With vdW-DF, we obtain for Li2InAlSe4 in I-4, tetragonal a calculated band gap Eg of 2.41 eV.
Calculations on WTi2Pt in P4/mmm, tetragonal with PBEsol yield a calculated band gap Eg of 0.00 eV.
Calculations on RuRhGa2 in Fm-3m with PBEsol yield a V/N of 13.3 A^3/atom.
Calculations on Mo3N in P6322 with r2SCAN+SOC yield a density of states within about 0.2 eV of the Fermi energy of 0.651 states/eV per atom.
Calculations on Hf4AgC2S in P-6m2, hexagonal with PBEsol (remark: without LO-TO splitting) yield a highest phonon wavenumber at q = 0 (without LO–TO splitting) of 600 cm^-1.
With PBEsol, we obtain for Sc4ZrCu in P4/mmm, tetragonal an electron-phonon resistivity at 300 K of 79.2 μΩ·cm.
With HSE06+BSE, we obtain for KMgZnBO3Cl2 in R3, rhombohedral a lowest direct exciton binding energy of 1.337 eV, a lowest bright exciton energy of 5.063 eV and a real part of the complex refractive index at 589 nm with excitonic effects of 1.633.
Calculations on t-HfO2 with B1WC yield a calculated band gap Eg of 6.15 eV. Measurements on HfO2 (amorphous) find a band gap of 5.7 eV (electron energy loss spectroscopy).
Calculations on Zr2FePd in P4/mmm, tetragonal with r2SCAN yield a lattice parameter along the a axis of 3.271 Å, a c-axis length of 6.574 Å, a density ρ of 8.137 g/cm3, an average nearest-neighbor distance of 2.810 Å and an average nearest-neighbor distance around Zr (CN = 13) of 2.991 Å.
With PBEsol, we obtain for CoPtNiSi3 in R3m, rhombohedral a lowest optical-branch frequency at the BZ center (negative for an imaginary mode) of 99.21 cm^-1.
Calculations on Ir2PtNi in I-4m2, tetragonal with HSEsol yield a lowest optical-branch frequency at the BZ center (negative for an imaginary mode) of 147.8 cm^-1.
Calculations on LuWO4 in P2/c, monoclinic ((010) plane strained biaxially by +1.6%) with HSE06 yield a density of states within about 0.4 eV of the Fermi energy of 0.225 states/eV per atom, a strain energy of 5.178 meV per atom and a mean biaxial stress (tension positive) of 4.313 GPa.
Calculations on KNaCu2Se2 in P-3m1, trigonal with WC (remark: doubtful: the gap is so narrow that the bands may be inverted) yield a hole effective mass (harmonic mean over directions) of 0.123 m₀.
With SCAN, we obtain for GaAlB2As2P2 in Pm, monoclinic (remark: doubtful: it includes the strain energy of another functional's geometry) a ΔHf of -0.14 eV/atom.
With HSE06, we obtain for SrH2CdO2Cl2 in P3m1, trigonal (remark: without LO-TO splitting) a highest phonon wavenumber at q = 0 (without LO–TO splitting) of 3818 cm^-1.
With r2SCAN, we obtain for Hf3ZrCN3 in Pm-3m, cubic ((110) plane strained biaxially by +1.6%) (remark: without LO-TO splitting) a highest phonon wavenumber at q = 0 (without LO–TO splitting) of 563 cm^-1.
Calculations on Zn2TiO4 in C2/m, monoclinic with r2SCAN yield a density ρ of 5.112 g/cm3, an average nearest-neighbor distance of 1.916 Å, a lattice parameter along the a axis of 10.53 Å, a unit-cell edge length b of 3.073 Å, a c-axis length of 5.193 Å and a lattice parameter β (conventional cell) of 110.2 °. Experiment gives Zn2TiO4 (spinel, Fd-3m) a density of 5.12 g/cm³.
Calculations on graphite (C) in P63/mmc, hexagonal (shear strain of +3.6% between the [11-20] and [0001] directions) with GFN1-xTB (tight binding) yield a strain energy of 0.037 meV per atom and a shear stress σs of 0.045 GPa.
With optPBE-vdW, we obtain for CaTiCu2Ge in I-4m2, tetragonal a density of states within about 0.2 eV of the Fermi energy of 0.523 states/eV per atom.
Calculations on Ca2SeF2 in I4/mmm, tetragonal with AFQMC yield an atomization energy per atom of 4.999 eV/atom.
Calculations on Ti2AuAg3 in P4mm, tetragonal with PBEsol yield a magnetic moment per atom of 0.13 μB/atom.
Calculations on ScNb2Mo in Immm, orthorhombic with PET-MAD-S 1.6 (machine-learned potential) yield a V/N of 18.5 A^3/atom.
With r2SCAN, we obtain for Ba2Ag in R-3m an electron-phonon resistivity at 300 K of 66.4 μΩ·cm.
With PBEsol, we obtain for chalcopyrite AgGaS2 (remark: without LO-TO splitting) a highest phonon wavenumber at q = 0 (without LO–TO splitting) of 361 cm^-1. When it is measured, the highest zone-centre phonon is 368.3 cm⁻¹ (E(TO) mode).